DFT results

Formula, Space group, System, Theory, Calculated band gap [eV], expt.
PbS (lead sulfide), P63/mmc, -, r2SCAN, 0.25, "PbS (phase not stated): band gap 0.41 eV (direct, bulk)"
Cs2SrZn2Se4 (cesium strontium zinc selenide), C2/m, "(110) slab, 12.2 Å thick", HSE12s, 2.94, -
Al5Si (aluminum silicide), P-62m, "(10-10) slab, 4.2 Å thick", HSE12s, 0.00, -
Ag2CdGeSe2Te2, Fmm2, "(110) slab, 6.1 Å thick", HISS+SOC, 1.89, -
SrAgO2 (strontium silver oxide), C2/m, -, HLE17, 0.77, -
Ti5Si (titanium silicide), Cmmm, "(100) slab, 5.9 Å thick", r²SCAN+rVV10, 0.00, -
Nb-Pd-Al compound NbPd2Al3, P4/mmm, "(101) slab, 8.5 Å thick", HSE06, 0.00, -
Ta-W-Mo compound Ta2W3Mo2, -, "(10-11)-cut slab, roughly 11 angstroms thick, using the ordered phase's crystallographic axes, outermost tantalum atoms replaced by niobium", LDA, 0.00, -
BaIrSnGe (barium iridium tin germanide), P4/nmm, "(100) slab, 10.5 Å thick", PBEsol, 0.00, -
Bi3Sb3S4Te5, P1, "2D slab, 2 ML", r²SCAN+D3(BJ), 0.53, -
SnZnSe2, P63mc, "sheet, 3 layers", HISS, 0.25, -
SrAg2GeS4, Pmn21, "(010) slab, 13.0 Å thick", r2SCAN, 2.05, "bulk SrAg2GeS4 (tetragonal Ag2BaGeS4 type, I-42m): band gap 1.73 eV (powder, diffuse reflectance)"